| Compound | Symmetry | System | Functional | Remark | Top optical phonon [cm⁻¹] | observed |
|---|---|---|---|---|---|---|
| spinel CdIn2O4 | Fd-3m | +1% uniaxial strain along [001] | PET-OMat-S (machine-learned potential) | without LO-TO splitting | 560 | - |
| ordered NbAs$_{0.5}$P$_{0.5}$ | Pmc2$_{1}$, No. 26 | - | PET-OMAD-S (machine-learned potential) | without LO-TO splitting | 356 | - |
| CdZnMgSe$_{3}$ | P1, No. 1 | - | MACE-MPA-0 (machine-learned potential) | without LO-TO splitting | 265 | - |
| BaSbO$_{3}$ | R3, No. 146 | - | r²SCAN | without LO-TO splitting | 676 | BaSbO3 (breathing-distorted cubic perovskite, Fm-3m): highest zone-centre phonon = 672 cm⁻¹ (powder, Raman scattering) |
| ZnNaSeH | R-3m, No. 166 | (11-20)-plane biaxial strain: +1.5% | r²SCAN | without LO-TO splitting | 1654 | - |
| Ru$_{2}$SiP | P4/mmm, No. 123 | - | PBEsol | without LO-TO splitting | 458 | - |
| InB$_{3}$P$_{3}$As | P3m1, No. 156 | - | r²SCAN | without LO-TO splitting | 774 | - |
| ordered Zr$_{0.5}$Hf$_{0.5}$N | Pmmn, No. 59 | - | r²SCAN | without LO-TO splitting | 531 | - |
| MgCa$_{2}$N$_{2}$ | C2/m, No. 12 | - | MACE-MPA-0 (machine-learned potential) | without LO-TO splitting | 523 | - |
| SiGe$_{5}$ | P-4m2, No. 115 | - | PBEsol | without LO-TO splitting | 393 | - |
| InCsBr$_{2}$ | R-3m, No. 166 | (0001)-plane biaxial strain: +1.5% | PBEsol | without LO-TO splitting | 86 | - |
| PtIr | Pmma, No. 51 | - | MACE-MPA-0 (machine-learned potential) | without LO-TO splitting | 166 | - |
| B$_{5}$PAsSb$_{3}$ | R3m, No. 160 | - | r²SCAN | without LO-TO splitting | 752 | - |
| Zn$_{3}$Pb$_{2}$S$_{2}$Se$_{3}$ | R3m, No. 160 | same cell size and shape as Hg$_{2}$Zn$_{3}$S$_{2}$Se$_{3}$ | PBEsol | without LO-TO splitting | 336 | - |
| AuPS2 | Cm | +0.8% uniaxial strain along [001] | HSE06+D3 | without LO-TO splitting | 694 | - |
| Rh$_{2}$LaSi$_{2}$N | I4/mmm, No. 139 | - | PET-OMAD-S (machine-learned potential) | without LO-TO splitting | 986 | - |
| Pb$_{3}$Mg$_{2}$S$_{5}$ | R-3m, No. 166 | +1% uniaxial deformation along [1-100] | MACE-MPA-0 (machine-learned potential) | without LO-TO splitting | 326 | - |
| Bi$_{4}$Se$_{3}$O$_{4}$ | Amm2, No. 38 | (010)-plane biaxial strain: -3.6% | r²SCAN | without LO-TO splitting | 426 | - |
| HfTeSe$_{2}$S$_{2}$ | P-1, No. 2 | - | PET-MAD-S 1.6+D3(BJ) (machine-learned potential) | without LO-TO splitting | 298 | - |
| Mo$_{2}$MgSi$_{2}$ | P4/mbm, No. 127 | - | HSE06 | without LO-TO splitting | 548 | - |
| FeCuC5N6O | I4mm | +1.2% biaxial strain in the (001) plane | SevenNet-l3i5+D3(BJ) (machine-learned potential) | doubtful: it relaxed to a cell whose proportions differ from the given one's by over 8%; without LO-TO splitting | 2290 | - |
| ordered Mg$_{0.625}$Hg$_{0.375}$S | P3m1, No. 156 | - | PET-OMat-S (machine-learned potential) | without LO-TO splitting | 365 | - |
| HgMg$_{2}$O$_{3}$ | Cmcm, No. 63 | - | PBEsol | without LO-TO splitting | 524 | - |
| ε-FeSi-type NiSi | - | +2.4% strain along [111], no Poisson relaxation | r²SCAN | without LO-TO splitting | 374 | NiSi (Pnma): highest zone-centre phonon = 398 cm⁻¹ (film, Raman scattering at room temperature) |